Computed values

compound & symmetry & system & method & calculated lowest direct bandgap [eV] & experiment \\
\hline
tetragonal Hf$_3$ZrO$_8$ & P-42m & - & GW (G0W0 from PBEsol) & 6.241 & - \\
TiO2(B) & C2/m & at 4 GPa & GGA-PBEsol & 2.954 & TiO2 (anatase, I41/amd) at ambient pressure: smallest direct gap = 3.98 eV (experiment quoted from earlier work) \\
cubic potassium fluorosilicate (K$_2$SiF$_6$) & Fm-3m & (111) biaxial strain, ε = +1% & GW (G0W0 from PBE) & 12.35 & unstrained K2SiF6 (Fm-3m): optical gap = 9.6 eV (powder, 7.3 K, exciton peak in synchrotron VUV luminescence excitation spectrum) \\
cubic perovskite YAlO3 & Pm-3m & - & GW (G0W0 from PBE) & 5.247 & - \\
cubic zirconium(IV) nitride (Zr$_3$N$_4$) & I-43d & - & GLLB-SC & 3.432 & Zr3N4 (cubic Th3P4 type, I-43d): band gap = 1.6 eV (direct; spectroscopy combined with theory, soft X-ray spectroscopy) \\
rhombohedral Li$_2$CdZnP$_2$ & R3m & -1.5% [1-100] uniaxial strain & PBE+D3 & 0.822 & - \\
hexagonal InGaSe$_2$ & P-6m2 & (0001) biaxial strain, ε = -1.6% & GLLB-SC & 1.664 & - \\
hexagonal Cd$_2$SSe & P-6m2 & (0001) biaxial strain, ε = -1.2% & HSE06 & 0.667 & - \\
Sr2ZnTeO6 & C2/m & - & GGA-PBE & 1.535 & band gap = 4.14 eV (powder, 298 K, diffuse reflectance) \\
MoSSe & - & 2D sheet & GGA-PBE & 1.552 & - \\
tetragonal zinc(II) oxide (ZnO) & P4$_2$/mnm & (001) biaxial strain, ε = +0.5% & HSE06@PBE & 2.449 & unstrained ZnO (wurtzite, P63mc): band gap = 3.37 eV (bulk) \\
trigonal AsGa$_3$N$_4$ & P3m1 & with the lattice vectors of InGa$_3$N$_4$ & GGA-PBE & 1.091 & - \\
tetragonal Cs$_2$RbF$_3$ & I4/mmm & - & GGA-PBEsol & 5.252 & - \\
ferroelectric orthorhombic zirconium dioxide & - & (001) biaxial strain, ε$_∥$ = +2%, ε$_⊥$ = 0 & HSE06@PBE & 6.073 & unstrained ZrO2 (monoclinic, P21/c): smallest direct gap = 5.3 eV (electron energy loss spectroscopy) \\
RbLiTa2O6 & Fm-3m & on the lattice of CsLiTa2O6 & GGA-PBE & 1.985 & - \\
trigonal GeSiN$_2$ & P3m1 & - & GW (G0W0 from PBE) & 2.377 & - \\
4H-zinc sulphide & - & - & GGA-PBE & 2.385 & band gap = 3.85 eV (4H) \\
Sc2Ni2SnTe & R3m & at 9 GPa & LDA & 0.762 & - \\
tetragonal ScAl$_2$F$_9$ & P4/mmm & with the lattice vectors of GaAl$_2$F$_9$ & LAK & 8.019 & - \\
trigonal In$_2$GaN$_3$ & P-3m1 & - & PBE0@PBE & 2.468 & - \\
SnPtS4 & C2/m & - & r2SCAN+rVV10 & 1.550 & - \\
monoclinic Sc$_2$InAlN$_4$ & P2/m & (010) biaxial strain, ε = -2% & LDA (VWN) & 1.373 & - \\
orthorhombic potassium plumbate (K$_2$PbO$_3$) & Cmc2$_1$ & - & HSE06@PBE & 2.676 & - \\
GeSiO4 & F-43m & at 1.5 GPa & GGA-PBE & 4.022 & - \\